In the lab, unstrained ZnSb (orthorhombic Pbca) shows a band gap of 0.53 eV. DFT (PBE) gives ZnSb (#61) (on the lattice of CdSb) a calculated VBM–CBM gap of 0.00 eV.

DFT (PBEsol) gives In₃GaO₆ (#146) (+2% biaxial strain in the (0001) plane) (remark: doubtful) a reciprocal of the direction-averaged inverse hole effective mass of 2.551 m0 and an energy relative to the unstrained structure of 9.633 meV/atom.

DFT (PBE) predicts that TaIr₃O₈ (#65) (-1.5% uniaxial strain along [001]) has an energy relative to the unstrained structure of 2.486 meV/atom and a stress along the uniaxial loading direction (positive for tension) of -4.533 GPa.

PW91 predicts that PbHgS₂ (#156) has a reciprocal of the direction-averaged inverse hole effective mass of 0.716 m0.

DFT (PBE) predicts that Cs2ZnS2 (Ibam) (+1.5% biaxial strain in the (001) plane) has a volume of 34.0 Å³ per atom.

When LaScO3 (perovskite, Pnma) at ambient pressure is measured, the density is 5.786 g/cm³ (from unit-cell volume). DFT (PBE) gives LaScO3 (C2/m) (at 9 GPa) a unit-cell parameter a of 12.91 angstrom, a unit cell dimension b of 3.717 angstrom, a length of lattice vector c of 6.252 angstrom, a D_calc of 5.746 g/cm3, a mean nearest-neighbor separation of 2.151 angstrom and a shortest center-to-vertex distance in the O coordination polyhedron of 1.960 angstrom.

Experimentally, GeTe (Fm-3m) at ambient pressure has a volume of 27.27 Å³/atom (diffraction). r2SCAN meta-GGA gives rhombohedral GeTe (at 6 GPa) a volume of 24.6 Å³ per atom.

DFT (PBE) predicts that an isolated sheet of HfSnSe₄ has an electronic DOS in a window of about ±0.2 eV centered on the Fermi energy of 0.199 states/eV per atom.

PBE0 gives Cd₂ZnTe₃ (#44) (+1.5% uniaxial strain along [001], other dimensions held) a calculated VBM–CBM gap of 2.28 eV.

DFT (PBE) predicts that Ba₂OTe (#156) (at 1.5 GPa) (remark: doubtful) has a direction-averaged optical dielectric constant of 4.944.

DFT (PBE) gives SnHfSiO₆ (#3) (+1% biaxial strain in the (001) plane) a unit-cell parameter a of 5.691 angstrom, a unit cell dimension b of 6.420 angstrom, a length of lattice vector c of 5.695 angstrom, a D_calc of 3.780 g/cm3, a mean nearest-neighbor separation of 1.772 angstrom and a shortest center-to-vertex distance in the Hf coordination polyhedron of 1.940 angstrom.

MACE-MPA-0 (machine-learned potential) gives BeZnTe2 (P3m1) an elastic tensor component C44 of 21.65 GPa, a νH of 0.291, a polycrystalline P-wave velocity of 4.156 km/s, a polycrystalline transverse sound velocity of 2.255 km/s and a θD from the mean sound velocity of 251.8 K.

GFN1-xTB (tight binding) gives Ga₃AlAs₄ (#8) (+1.5% uniaxial strain along [001]) an energy relative to the unstrained structure of 1.026 meV/atom and a stress along the uniaxial loading direction (positive for tension) of 0.953 GPa.

PET-OMat-S (machine-learned potential) predicts that MgHgW2O8 (P2) (remark: without LO-TO splitting) has a maximum zone-center phonon frequency (no LO-TO splitting) of 830 cm⁻¹.

DFT (PBE) predicts that Li₂MnCoAs₂ (#115) (+2.4% biaxial strain in the (001) plane) (remark: doubtful) has a volume of 15.7 Å³ per atom.

DFT (PBEsol) predicts that an isolated sheet of MoTe₂ has an average in-plane Young's modulus Y2D of 87.81 N/m.

In the lab, MgO (Fm-3m) shows a volume of 9.44 Å³/atom (diffraction). DFT (PBEsol) gives MgO a volume of 9.4 Å³ per atom.

PET-OMAD-S (machine-learned potential) gives Ti₂CdN₂ (#99) a volume of 15.8 Å³ per atom.

SCAN gives AuSbS₂ (#12) (at 1 GPa) (remark: doubtful) an average vF of 9.104 10⁵ m/s.

WC predicts that KLaSn2O6 (P4/mmm) (at 2.5 GPa) has a volume of 13.5 Å³ per atom.

DFT (PBE) predicts that Ta₂NbVO₁₀ (#6) has a unit-cell parameter a of 3.957 angstrom, a unit cell dimension b of 3.805 angstrom, a length of lattice vector c of 12.79 angstrom, a D_calc of 5.741 g/cm3, a mean nearest-neighbor separation of 1.844 angstrom and a conventional unit cell angle β of 90.04 deg.

PBE+U predicts that CoMnO3 (R-3) has a volume of 10.0 Å³ per atom.

r2SCAN meta-GGA gives MoSeTe (#6) (remark: doubtful: it includes the strain energy of another functional's geometry) a heat of formation of -0.50 eV atom⁻¹.

DFT (PBEsol) predicts that MgZn2O3 (P3m1) (-1% uniaxial strain along [1-100]) has a volume of 11.8 Å³ per atom.

PET-MAD-S 1.6 (machine-learned potential) predicts that HfZrTiN₃ (#156) has an elastic tensor component C44 of 177.2 GPa, a νH of 0.238, a polycrystalline P-wave velocity of 6.757 km/s, a polycrystalline transverse sound velocity of 3.963 km/s and a θD from the mean sound velocity of 585.6 K.

PET-OMAD-S (machine-learned potential) predicts that Sr₂ZnS₃ (#62) (-1.2% biaxial strain in the (001) plane) has an energy relative to the unstrained structure of 2.159 meV/atom and an average in-plane stress (tensile positive) of -1.296 GPa.

DFT-LDA predicts that In₃V₃N₈ (#6) (+3.6% biaxial strain in the (001) plane, other dimensions held) has a calculated Eg (direct) of 1.149 eV.

DFT (PBE) gives CdZn3Se4 (Pmm2) a volume of 25.0 Å³ per atom.

MACE-MPA-0 (machine-learned potential) predicts that HfMo (#65) has a heat of formation of 0.06 eV atom⁻¹.

DFT (PBEsol) predicts that In₂AlP₂As (#119) has a θD from the mean sound velocity of 313.4 K.

r2SCAN meta-GGA predicts that a sheet of TiZr2S4Se2 has a VBM depth below vacuum of 6.15 eV.

PET-MAD-S 1.6 (machine-learned potential) gives Ga₃Al₃N₄P₂ (#8) (-1.2% biaxial strain in the (001) plane) a volume of 13.3 Å³ per atom.